tetragonal SnCo2LaSb [P4/nmm, tetragonal] by r²SCAN => elastic stiffness constant C11 167 GPa, elastic stiffness constant C12 53.4 GPa, elastic stiffness constant C13 82.8 GPa, elastic stiffness constant C33 156 GPa, elastic stiffness constant C44 44.2 GPa, elastic stiffness constant C66 42.1 GPa
monoclinic Na6Ge2S7 [C2/c, monoclinic] by r²SCAN => elastic stiffness constant C44 15.5 GPa, elastic stiffness constant C55 16.5 GPa, elastic stiffness constant C66 13.1 GPa, elastic stiffness constant C15 -2.7 GPa, elastic stiffness constant C25 -2.1 GPa, elastic stiffness constant C35 4.0 GPa
BaY2Se4 [Pnma] by r²SCAN+rVV10 => elastic stiffness constant C11 87.6 GPa, elastic stiffness constant C12 32.1 GPa, elastic stiffness constant C13 35.3 GPa, elastic stiffness constant C22 104 GPa, elastic stiffness constant C23 42.8 GPa, elastic stiffness constant C33 100 GPa
tetragonal CoMnLaSi2 [I-4m2, tetragonal] by r²SCAN => elastic stiffness constant C11 186 GPa, elastic stiffness constant C12 40.5 GPa, elastic stiffness constant C13 65.2 GPa, elastic stiffness constant C33 168 GPa, elastic stiffness constant C44 100 GPa, elastic stiffness constant C66 85.0 GPa
CaF2 [Fm-3m] by r²SCAN => elastic stiffness constant C11 172 GPa, elastic stiffness constant C12 48.6 GPa, elastic stiffness constant C44 35.4 GPa [observed: C11 = 164 GPa (fluorite, single crystal), C12 = 46 GPa (293 K), C44 = 33.83 GPa (single crystal, 300 K)]
monoclinic MnCa2Ge2 [C2/m, monoclinic] by r²SCAN => elastic stiffness constant C11 86.2 GPa, elastic stiffness constant C12 33.0 GPa, elastic stiffness constant C13 31.4 GPa, elastic stiffness constant C22 123 GPa, elastic stiffness constant C23 19.7 GPa, elastic stiffness constant C33 120 GPa
orthorhombic NiNbGe [Pnma, orthorhombic] by r²SCAN => elastic stiffness constant C11 320 GPa, elastic stiffness constant C12 169 GPa, elastic stiffness constant C13 113 GPa, elastic stiffness constant C22 287 GPa, elastic stiffness constant C23 180 GPa, elastic stiffness constant C33 312 GPa
triclinic C8H34Co4N4O18P6 [P-1, triclinic] by r²SCAN+rVV10 => elastic stiffness constant C45 2.7 GPa, elastic stiffness constant C46 1.0 GPa, elastic stiffness constant C56 0.9 GPa
monoclinic yttrium oxyorthogermanate [C2/c, monoclinic] by r²SCAN => elastic stiffness constant C44 49.8 GPa, elastic stiffness constant C55 70.3 GPa, elastic stiffness constant C66 43.9 GPa, elastic stiffness constant C15 -10.2 GPa, elastic stiffness constant C25 -1.0 GPa, elastic stiffness constant C35 22.4 GPa
monoclinic IrRu3V2 [P2/m, monoclinic] by r²SCAN => elastic stiffness constant C11 496 GPa, elastic stiffness constant C12 205 GPa, elastic stiffness constant C13 193 GPa, elastic stiffness constant C22 434 GPa, elastic stiffness constant C23 221 GPa, elastic stiffness constant C33 521 GPa
orthorhombic SnSr2 [Pnma, orthorhombic] by r²SCAN => elastic stiffness constant C11 34.8 GPa, elastic stiffness constant C12 17.8 GPa, elastic stiffness constant C13 14.5 GPa, elastic stiffness constant C22 52.1 GPa, elastic stiffness constant C23 23.0 GPa, elastic stiffness constant C33 52.3 GPa
Sc4Ga2Al5 [P2/m] by r²SCAN => elastic stiffness constant C46 6.4 GPa
orthorhombic Ir6NbMg5 [Immm, orthorhombic] by r²SCAN => elastic stiffness constant C44 112 GPa, elastic stiffness constant C55 67.1 GPa, elastic stiffness constant C66 108 GPa
orthorhombic NaP5 [Pnma, orthorhombic] by r²SCAN => elastic stiffness constant C11 79.7 GPa, elastic stiffness constant C12 11.2 GPa, elastic stiffness constant C13 38.8 GPa, elastic stiffness constant C22 146 GPa, elastic stiffness constant C23 7.5 GPa, elastic stiffness constant C33 47.5 GPa
monoclinic Cu3VP4O16 [Pm, monoclinic] by r²SCAN => elastic stiffness constant C46 12.1 GPa
orthorhombic Au4TiMg3 [Pmmm, orthorhombic] by r²SCAN => elastic stiffness constant C11 127 GPa, elastic stiffness constant C12 89.1 GPa, elastic stiffness constant C13 88.1 GPa, elastic stiffness constant C22 131 GPa, elastic stiffness constant C23 90.3 GPa, elastic stiffness constant C33 132 GPa
monoclinic Bi4Sb3Te [Pm, monoclinic] by r²SCAN+rVV10 => elastic stiffness constant C46 14.9 GPa
CaRe3(OH)3S4·3H2O [P-3] by r²SCAN+rVV10 => elastic stiffness constant C11 60.9 GPa, elastic stiffness constant C12 26.2 GPa, elastic stiffness constant C13 33.9 GPa, elastic stiffness constant C33 88.6 GPa, elastic stiffness constant C44 22.1 GPa, elastic stiffness constant C14 5.8 GPa
monoclinic ScCu2Te3 [C2/m, monoclinic] by r²SCAN+rVV10 => elastic stiffness constant C46 3.6 GPa
monoclinic GaZn2Ba2 [C2/m, monoclinic] by r²SCAN => elastic stiffness constant C44 10.8 GPa, elastic stiffness constant C55 8.4 GPa, elastic stiffness constant C66 10.4 GPa, elastic stiffness constant C15 5.3 GPa, elastic stiffness constant C25 -3.8 GPa, elastic stiffness constant C35 3.9 GPa
triclinic C8H18N2S [P-1, triclinic] by r²SCAN+rVV10 => elastic stiffness constant C45 -0.4 GPa, elastic stiffness constant C46 0.0 GPa, elastic stiffness constant C56 0.3 GPa
cubic ZnRuMnNb [F-43m, cubic] by r²SCAN => elastic stiffness constant C11 201 GPa, elastic stiffness constant C12 153 GPa, elastic stiffness constant C44 107 GPa
triclinic BiMnO5As [P-1, triclinic] by r²SCAN+U => elastic stiffness constant C45 6.5 GPa, elastic stiffness constant C46 6.0 GPa, elastic stiffness constant C56 7.7 GPa
monoclinic PdTe2Se2 [C2/m, monoclinic] by r²SCAN+rVV10 => elastic stiffness constant C11 109 GPa, elastic stiffness constant C12 30.0 GPa, elastic stiffness constant C13 23.4 GPa, elastic stiffness constant C22 59.5 GPa, elastic stiffness constant C23 23.8 GPa, elastic stiffness constant C33 37.6 GPa